{"compound": "Au2Zr", "space_group": "No. 139", "method": "PBEsol", "mean density of states in a window of roughly ±0.2 eV centred on EF [states/eV per atom]": 0.544, "mean Fermi speed [10⁵ m/s]": 2.486, "direction-averaged ωp [eV]": 2.466, "Drude ħω_p (ab-plane component) [eV]": 2.635, "bare c-axis plasma frequency ωp,c [eV]": 2.085, "direction-averaged resistivity scaling figure of merit (ρ0λ) [10⁻¹⁶ Ω m²]": 30.18}
{"compound": "Ti3Mo3C2N4", "space_group": "P-3m1", "method": "r2SCAN", "volume [Å^3/atom]": 10.2}
{"compound": "PbSe2Zn", "space_group": "No. 156", "method": "PBE", "density [g cm⁻³]": 5.793, "mean NN distance [Å]": 2.610, "lattice constant a [Å]": 4.135, "lattice constant c [Å]": 8.332, "mean distance between the zinc site and the 4 closest atoms [Å]": 2.517}
{"compound": "rock-salt hafnium nitride", "space_group": "No. 225", "method": "PBEsol", "bulk modulus B0 [GPa]": 293, "experiment": "bulk modulus = 306 GPa (rock salt, from single-crystal elastic constants)"}
{"compound": "gallium phosphide", "space_group": "No. 186", "system": "under an applied pressure of 10 GPa", "method": "LDA", "volume [Å^3/atom]": 17.9, "experiment": "GaP (F-43m) at ambient pressure: volume = 20.24 Å³/atom (diffraction)"}
{"compound": "CoCrF7Sr", "space_group": "No. 5", "method": "PBE+U", "computed Eg sampled on the k-grid (possibly larger than the full-zone gap, set to 0 when less than 0.1 eV) [eV]": 3.07}
{"compound": "CO2", "space_group": "C2", "method": "PBEsol", "lattice constant a [Å]": 6.047, "unit-cell parameter b [Å]": 9.978, "lattice constant c [Å]": 4.000, "density [g cm⁻³]": 2.658, "mean NN distance [Å]": 1.386, "lattice angle β of the conventional cell [°]": 114.3, "experiment": "CO2 (cubic, Pa-3): density = 1.56 g/cm³ (194 K)"}
{"compound": "BGaP2", "space_group": "No. 115", "method": "LDA", "Hill-averaged shear modulus GH [GPa]": 83.84, "modulus of elasticity (Hill average) [GPa]": 205.3, "elastic stiffness c11 [GPa]": 240.5, "elastic stiffness c12 [GPa]": 40.24, "elastic stiffness c13 [GPa]": 79.80, "elastic stiffness c33 [GPa]": 240.2}
{"compound": "Mo3NbN4", "space_group": "Cmmm", "method": "PBEsol", "ΔEf [eV atom⁻¹]": -0.47}
{"compound": "GeLi8O6", "space_group": "No. 148", "system": "ε_biax = +1.6% in the (0001) plane, all other strains zero", "method": "rigid-ion Morse (force field)", "ΔE vs. the undeformed cell [meV per atom]": 3.972, "⟨σ∥⟩ (tension positive) [GPa]": 4.607}
{"compound": "Mg3SnGe2Si2N8", "space_group": "P1", "method": "PBEsol", "remark": "doubtful", "electron effective mass [m_e]": 1.28}
{"compound": "TiRuP", "space_group": "P-62m", "system": "at 2 GPa", "method": "RPBE", "volume [Å^3/atom]": 13.9}